| formula | symmetry | case | experimental value | method | remark | result |
|---|---|---|---|---|---|---|
| CAl4I6O | R3m | - | - | HSEsol | - | m_e* 0.66 m₀ |
| orthorhombic elemental selenium | C2221, #20 | +0.5% [100] uniaxial strain | unstrained Se (P21/c): volume 30.13 Å³/atom (diffraction) | r2SCAN+D3(BJ) | doubtful: it relaxed to a cell whose proportions differ from the given one's by over 8% | mean atomic volume 29.1 Å³ per atom |
| orthorhombic Fe3 O5 Sr2 | Cmmm, #65 | in the ferromagnetic phase | - | SOGGA11 | - | magnetization M 0.96 μB per atom |
| orthorhombic Ag1 Ti2 | Cmmm, #65 | - | - | DFT (r2SCAN) | - | magnetization M 0.82 μB per atom |
| triclinic C4H12Br6O4Ta2 | P-1, #2 | at 0.5 GPa | - | r2SCAN+D3(BJ)-ATM+SOC | doubtful | hole eff. mass (directional harmonic avg.) 5.286 m₀ |
| Li2GeTe3 | Imm2 | - | - | MS2 | - | mean atomic volume 30.0 Å³ per atom |
| tetragonal Cr1 Ni9 Sc2 | P4/mmm, #123 | - | - | mBEEF | - | density of states within about 0.4 eV of the Fermi energy 0.882 states/eV per atom; highest spin moment of any atom 2.421 Bohr magnetons |
| Nb11W | Immm | - | - | PET-MAD-S 1.6 (machine-learned potential) | - | lowest q = 0 optical phonon frequency ν_opt (minus sign if imaginary) 84.25 cm^-1 |
| monoclinic C2 Si5 Sn3 | Cm, #8 | +2% [010] uniaxial strain | - | DFT-PBEsol | - | density of states within about 0.2 eV of the Fermi energy 0.201 states/eV per atom |
| IrNi2Si6 | I4/mmm | - | - | DFT-PBEsol | - | E_f -0.51 eV per atom |
| rhombohedral Ge1 Lu2 Se1 | R-3m, #166 | - | - | PET-OMat-S (machine-learned potential) | - | lowest q = 0 optical phonon frequency ν_opt (minus sign if imaginary) 89.43 cm^-1 |
| Y3IrCuNiAl3 | P-62c | - | - | MS-B86bl | doubtful: it includes the strain energy of another functional's geometry | E_f -0.64 eV per atom |
| BaPdRhGe2 | C2 | - | - | MACE-MPA-0 (machine-learned potential) | - | bulk modulus 60 GPa |
| rhombohedral F1 S1 Sm1 | R-3m, #166 | - | - | DFT-PBEsol | - | E_f -2.65 eV per atom |
| hexagonal Bi2 In1 La1 | P6/mmm, #191 | - | - | MACE-MPA-0 (machine-learned potential) | - | bulk modulus 45 GPa |
| NpCo2 | Fd-3m | - | - | MS-PBEl | - | magnetization M 0.60 μB per atom |
| chalcopyrite copper thiogallate | - | - | band gap 2.43 eV | evGW@r2SCAN | - | calculated bandgap energy 2.09 eV |
| tetragonal Au4 Ti1 Zn3 | I4/mmm, #139 | - | - | DFT (r2SCAN) | - | density of states within about 0.4 eV of the Fermi energy 0.392 states/eV per atom; spin polarisation near the Fermi level 10.39 %; highest spin moment of any atom 0.933 Bohr magnetons |
| face-centered cubic molybdenum | - | - | Mo (Im-3m): volume 15.57 Å³/atom (diffraction) | MACE-MPA-0 (machine-learned potential) | - | mean atomic volume 16.3 Å³ per atom |
| ZrHf4Co | P4/mmm | -2.4% uniaxial strain along [001] | - | hybrid DFT (HSE06) | - | density of states within about 0.2 eV of the Fermi energy 0.756 states/eV per atom |
| monoclinic Au1 Cl4 Tl1 | C2/m, #12 | using the AuTlBr4 cell parameters | - | hybrid DFT (HSE06) | - | calculated min. direct gap 2.679 eV |
| Cu2CdSiS4 | Pmn21 | +1.5% biaxial strain in the (010) plane | unstrained Cu2CdSiS4 (Pmn21): volume 19.24 Å³/atom (diffraction) | DFT (r2SCAN) | - | mean atomic volume 19.4 Å³ per atom |
| orthorhombic Ge1 O8 Sn1 Sr4 | Cmmm, #65 | - | - | DFT-PBEsol | doubtful | hole eff. mass (directional harmonic avg.) 1.393 m₀ |
| tetragonal Cu1 Ga2 Ni1 Zn4 | P4/mmm, #123 | - | - | PBEsol+SOC | - | density of states within about 0.2 eV of the Fermi energy 0.328 states/eV per atom |
| TiMn2Mg | P4/mmm | - | - | MACE-MPA-0 (machine-learned potential) | - | bulk modulus 86 GPa |
| orthorhombic Al2 Ga3 N6 Sc1 | C222, #21 | - | - | DFT-PBEsol | doubtful | hole eff. mass (directional harmonic avg.) 2.869 m₀ |
| tetragonal B2 Co2 Mg1 | I4/mmm, #139 | - | - | MACE-MPA-0 (machine-learned potential) | - | stiffness matrix element C44 96.96 GPa; ν_VRH 0.248; isotropic aggregate V_P 7.311 km s⁻¹; speed of sound (shear waves, polycrystal) 4.232 km s⁻¹; Debye temperature (elastic) 655.4 K |
| MgHg2Te3 | Imm2 | - | - | DFT-PBEsol | - | calculated density 6.545 g cm⁻³; average nearest-neighbour interatomic distance 2.798 angstrom; a-axis lattice constant 4.609 angstrom; lattice parameter b 13.76 angstrom; unit-cell edge length c 6.466 angstrom; average Hg-site bond length (4 nearest neighbors) 2.821 angstrom |
| triclinic C10H14O4Pt | P-1, #2 | -0.8% isotropic strain within the (001) plane | - | HSE06+D3 | - | m_e* 2.33 m₀ |
| tetragonal sodium hexafluorotantalate | P42/mcm, #132 | - | - | DFT (r2SCAN) | - | a-axis lattice constant 4.892 angstrom; unit-cell edge length c 9.143 angstrom; calculated density 4.826 g cm⁻³; average nearest-neighbour interatomic distance 1.957 angstrom |
| tetragonal Br1 I1 K2 O8 | I-4m2, #119 | - | - | DFT-PBEsol | - | lowest q = 0 optical phonon frequency ν_opt (minus sign if imaginary) -87.89 cm^-1; mean high-frequency relative permittivity 2.580; long-wavelength index of refraction (isotropic average) 1.606; optical anisotropy Δn (n_e − n_o) -0.034 |
| orthorhombic F8 Ga1 Nb1 | Amm2, #38 | using the InNbF8 cell parameters | - | DD-RSH-CAM | - | calculated min. direct gap 9.121 eV; median optical transition energy E_med 16.32 eV |